Computed values

A (1 0 0)-oriented surface of tetragonal Ni4Cu3Al (I4/mmm) (3.6-Å-thick slab) was studied in SevenNet-0 (machine-learned potential), where its surface energy equals 1.90 J/m2.
cubic Mo6NiRh (Pm-3) was studied in PBEsol, where its volume equals 14.5 Å³/atom.
YCuPbS3 (Pnma) was studied in PBEsol0, where its calculated widest gap near the Fermi level equals 3.119 eV and its calculated gap between filled and empty levels equals 3.119 eV.
Within SevenNet-0 (machine-learned potential), tetragonal Ti4MoNi (P4/mmm) (remark: without LO-TO splitting) is found to have a top optical phonon of 259 cm-1.
As_{Se} (site 1 of 4) in trigonal Ti2Sn3S6Se4 (P3m1) (1 out of 12) was studied in MS0 (remark: doubtful: it includes the strain energy of another functional's geometry), where its substitution energy equals 1.63 eV.
monoclinic Ca4BiSb3O14 (C2/m) was studied in SevenNet-0 (machine-learned potential), where its shear modulus (Hill average) equals 71.72 GPa, its Young's modulus (Hill average) equals 180.9 GPa, its highest zone-centre vibration of the computed cell equals 741.4 cm⁻¹, its energy of mixing from Ca2Bi2O7 and Ca2Sb2O7 in the Imma structure equals 13.75 meV/atom, its Poisson's ratio (Hill average) equals 0.261 and its longitudinal speed of sound in a polycrystal equals 6.454 km/s.
Na substituting for Hf in HfSe3 (P21/m) (25% Na) was studied in LDA, where its calculated gap between filled and empty levels equals 0.000 eV.
In experiments on undoped Ga2Se3 (Cc), the band gap is 2.28 eV (optical absorption edge). Within HSE06, Rh_{Ga} (site 1 of 2) in beta-gallium(III) selenide (Cc) (25% Rh doping) is found to have a calculated widest gap near the Fermi level of 0.514 eV and a calculated gap between filled and empty levels of 0.000 eV.
V_{Pt}^{0} (site 2 of 2) in rhombohedral Ca4Pt3 (R-3m) (28-atom supercell) was studied in r2SCAN+SOC, where its density of states within about 0.4 eV of the Fermi level equals 0.402 states/eV per atom.
A 2D sheet of monoclinic InSbSTe2 (Pm) (1-layer) was studied in LDA (remark: doubtful: it includes the strain energy of another functional's geometry), where its energy of formation equals -0.22 eV/atom.
A neutral Se vacancy (site 1 of 5) in a sheet of InGa5TeSe5 (36-atom cell, from the pure elements) was studied in PET-OMat-S (machine-learned potential), where its defect formation energy equals 2.40 eV.
V_{Hf}^{0} in tetragonal HfAg3 (P4/nmm) (32-atom supercell) was studied in r2SCAN, where its density of states within about 0.4 eV of the Fermi level equals 0.437 states/eV per atom.
hexagonal lutetium oxyselenide (P63/mmc) was studied in HSE06, where its calculated widest gap near the Fermi level equals 2.983 eV and its calculated gap between filled and empty levels equals 2.983 eV.
A (1 0 1)-oriented surface of tetragonal CaMg5La4 (P4/mmm) (15.4-Å-thick slab) was studied in PBEsol, where its surface energy equals 0.90 J/m2.
Within SCAN+rVV10, monoclinic K4Pd2Te3Se (Cm) is found to have a mean electron mass of 0.53 m_e.
Within GAM, N substituting for Se (site 1 of 6) in MgCd2Se3 (P1) (1 in 12) (remark: doubtful: it includes the strain energy of another functional's geometry) is found to have a substitution energy of 3.89 eV.